DFT results

formula & space group & system & functional & remark & maximum zone-center phonon frequency (no LO-TO splitting) [cm^-1] & expt. \\
\hline
WTi$_{2}$C$_{2}$Si & No. 156 & - & PET-MAD-S 1.6 (machine-learned potential) & without LO-TO splitting & 644 & - \\
alpha-CaF$_{2}$ & - & +1.12% shear strain between [110] and [001] & HSE06 & without LO-TO splitting & 320 & unstrained CaF2 (fluorite, Fm-3m): highest zone-centre phonon 320 cm⁻¹ (Raman spectroscopy) \\
Sn$_{2}$TiTe$_{6}$ & No. 162 & - & HSE06+D3(BJ) & without LO-TO splitting & 246 & - \\
Sb3GaS3Se3 & R3 & - & SevenNet-l3i5 (machine-learned potential) & doubtful: it relaxed to a cell whose proportions differ from the given one's by over 8%; without LO-TO splitting & 324 & - \\
Ni$_{7}$Ge & No. 225 & +3.6% biaxial strain in the (001) plane & PBEsol & without LO-TO splitting & 301 & - \\
Y2C3N6 & C2/m & - & r2SCAN & without LO-TO splitting & 2105 & - \\
YCaC$_{4}$ & No. 65 & +3% uniaxial strain along [001], other dimensions held & r2SCAN & without LO-TO splitting & 1822 & - \\
Ti6Nb2VZn3 & Cmmm & +2.4% biaxial strain in the (001) plane & PBEsol & without LO-TO splitting & 252 & - \\
Zn$_{2}$Pt$_{2}$Ba & No. 139 & at 3 GPa & MACE-MPA-0 (machine-learned potential) & without LO-TO splitting & 160 & - \\
SnSeTe & P-3m1 & - & rev-vdW-DF2 & without LO-TO splitting & 158 & - \\
ordered PbGe$_{3.5}$Si$_{1.5}$ & No. 156 & - & PBEsol & without LO-TO splitting & 432 & - \\
TiHfPb$_{2}$O$_{6}$ & No. 44 & at 8 GPa & r2SCAN & without LO-TO splitting & 853 & - \\
ZnHgCdMg$_{2}$Te$_{5}$ & No. 8 & - & r2SCAN & without LO-TO splitting & 264 & - \\
YSc2InN & P4/mmm & - & HSE12 & without LO-TO splitting & 481 & - \\
ordered Ge$_{0.25}$Si$_{0.75}$ & No. 115 & +1.5% biaxial strain in the (001) plane & PBEsol & without LO-TO splitting & 477 & Ge0.25Si0.75 (diamond-type random alloy, Fd-3m): highest zone-centre phonon 502 cm⁻¹ (film, 300 K, Raman scattering) \\
Na2Cs2OIBr & I4mm, No. 107 & - & r2SCAN & without LO-TO splitting & 298 & - \\
ZrSrO$_{3}$ & No. 74 & - & PBEsol & without LO-TO splitting & 788 & - \\
MoRh2Cu & I4/mmm & - & MACE-MPA-0 (machine-learned potential) & without LO-TO splitting & 208 & - \\
Au$_{3}$Sr$_{2}$Ge & No. 166 & - & vdW-DF-cx & without LO-TO splitting & 168 & - \\
AlCu & No. 191 & on the lattice of NiAl & r2SCAN & without LO-TO splitting & 429 & - \\
Ce$_{2}$N$_{2}$Se & No. 164 & -3% biaxial strain in the (0001) plane & PET-OMat-S (machine-learned potential) & without LO-TO splitting & 434 & - \\
MnFr$_{2}$I$_{2}$Cl$_{4}$ & No. 139 & +1% biaxial strain in the (001) plane & r2SCAN & without LO-TO splitting & 359 & - \\
LaCa$_{2}$S$_{3}$ & No. 164 & - & HSE06 & without LO-TO splitting & 306 & - \\
Sn$_{2}$Ge$_{2}$S$_{3}$Se & No. 8 & -2% biaxial strain in the (001) plane & PBEsol & without LO-TO splitting & 230 & - \\